{"formula": "trigonal NbSi7C4Ge4", "sg": "#156", "xc": "rev-vdW-DF2", "mean atomic volume [Å^3/atom]": 14.9}
{"formula": "cubic palladium silicide (PdSi)", "sg": "#198", "experiment": "PdSi (Pnma): volume = 14.65 Å³/atom (diffraction)", "xc": "PET-OMat-S (machine-learned potential)", "mean atomic volume [Å^3/atom]": 14.5}
{"formula": "Heusler MnCo2Si", "sg": "Fm-3m", "experiment": "volume = 11.09 Å³/atom (diffraction)", "xc": "PET-OMat-S (machine-learned potential)", "mean atomic volume [Å^3/atom]": 11.2}
{"formula": "tetragonal Ag2Cu2PF", "sg": "#99", "case": "pressure: 10 GPa", "xc": "LDA", "mean atomic volume [Å^3/atom]": 12.6}
{"formula": "tetragonal magnesium aluminum oxide (MgAl2O4)", "sg": "#139", "experiment": "MgAl2O4 (Fd-3m): volume = 9.42 Å³/atom (diffraction)", "xc": "MACE-MPA-0 (machine-learned potential)", "mean atomic volume [Å^3/atom]": 10.4}
{"formula": "monoclinic iridium palladium silicide (IrPd3Si4)", "sg": "#6", "xc": "MACE-MPA-0 (machine-learned potential)", "mean atomic volume [Å^3/atom]": 14.7}
{"formula": "tetragonal potassium cobalt fluoride (K3CoF5)", "sg": "#140", "xc": "PBE+U", "mean atomic volume [Å^3/atom]": 18.1}
{"formula": "trigonal ordered Mg0.5Cd0.5Se", "sg": "#156", "xc": "GGA-PBE", "mean atomic volume [Å^3/atom]": 28.4}
{"formula": "CoCu", "sg": "P-6m2", "case": "+2% uniaxial strain along [11-20]", "xc": "MEAM (force field)", "mean atomic volume [Å^3/atom]": 11.7}
{"formula": "tetragonal ordered W0.6Mo0.4", "sg": "#139", "xc": "GGA-PBEsol", "mean atomic volume [Å^3/atom]": 15.6}
{"formula": "monoclinic barium lanthanum chromium oxide (BaLa3Cr4O12)", "sg": "#6", "xc": "PBE+U", "mean atomic volume [Å^3/atom]": 12.3}
{"formula": "rhombohedral Co-Ag-Al compound CoAg2Al2", "sg": "#166", "case": "alternating spin-up and spin-down (11-20) planes", "xc": "GGA-PBE", "mean atomic volume [Å^3/atom]": 15.2}
{"formula": "GaAlO3", "sg": "R-3", "case": "-1.2% uniaxial strain along [0001]", "xc": "PET-OMAD-S (machine-learned potential)", "mean atomic volume [Å^3/atom]": 9.1}
{"formula": "rhombohedral ordered MgS0.5Se0.5", "sg": "#166", "xc": "vdW-DF-cx", "mean atomic volume [Å^3/atom]": 19.0}
{"formula": "monoclinic Ta3SbO10", "sg": "#6", "case": "uniaxial strain ∥ [100]: +0.8%", "xc": "MACE-MPA-0 (machine-learned potential)", "mean atomic volume [Å^3/atom]": 17.2}
{"formula": "monoclinic SnGeSb4Te8", "sg": "#8", "case": "(001) in-plane biaxial strain of -2.4%", "xc": "GGA-PBEsol", "mean atomic volume [Å^3/atom]": 31.2}